GaAlN2 (Pm) (-2.4% biaxial strain in the (010) plane) was studied in revPBE+D3(BJ), where its theoretical minimum direct band gap equals 3.202 eV.
Within HSE06@PBE, Ca$_{3}$SeSi (Imma) is found to have a theoretical minimum direct band gap of 1.032 eV.
strontium lanthanum gallate (I4mm) (+1.5% (110) biaxial strain) was studied in HSE06@PBE, where its theoretical minimum direct band gap equals 5.370 eV.
Within PBE0@PBE, sodium hexafluoroarsenate(V) (Fm$\bar{3}$m) is found to have a theoretical minimum direct band gap of 8.498 eV.
Experimentally, SiO2 (P42/mnm) has an optical gap of 8.75 eV (single crystal, 290 K, optical absorption threshold). Within DFT-r2SCAN, silicon(IV) oxide (P6$_{2}$22) is found to have a theoretical minimum direct band gap of 6.484 eV.
PdPt$_{3}$Sn$_{4}$Ti$_{4}$ (P$\bar{4}$3m) (+2.25% [110]/[001] shear strain) was studied in SCAN, where its theoretical minimum direct band gap equals 0.857 eV.
Measurements on Cd0.5Zn0.5S0.5Se0.5 (wurtzite, P63mc) find a band gap of 2.43 eV (film, 300 K, optical transmission). Within HSE06@PBE, CdSSeZn (P3m1) ((0001)-plane biaxial strain: +2%, cell clamped out of plane) is found to have a theoretical minimum direct band gap of 1.889 eV.
Within revPBE, Si$_{3}$Sn (P$\bar{4}$m2) (+2.25% [110] uniaxial strain) is found to have a theoretical minimum direct band gap of 0.427 eV.